Calculated properties

In the lab, Zr (Im-3m) shows a Debye temperature of 212 K (bcc, approximate value). In the lab, Zr (P63/mmc) shows a shear modulus of 36 GPa (polycrystal, 298 K, arc-melted sponge Zr, dynamic), a Young's modulus of 94.5 GPa, a Poisson's ratio of 0.35 (298 K, grade 702, commercial purity) and a longitudinal speed of sound of 4.7 km/s. In the lab, Zr (hexagonal, P63/mmc) shows a transverse speed of sound of 2250 m/s, or 2.25 km/s (298 K). When bcc zirconium is calculated with MEAM (force field) (remark: doubtful: the cell is unstable against strain in DFT), the shear modulus (Hill average) is 35.83 GPa, the Young's modulus (Hill average) is 96.16 GPa, the Poisson's ratio (Hill average) is 0.342, the longitudinal speed of sound in a polycrystal is 4.752 km/s, the transverse speed of sound in a polycrystal is 2.330 km/s and the elastic Debye temperature is 274.1 K.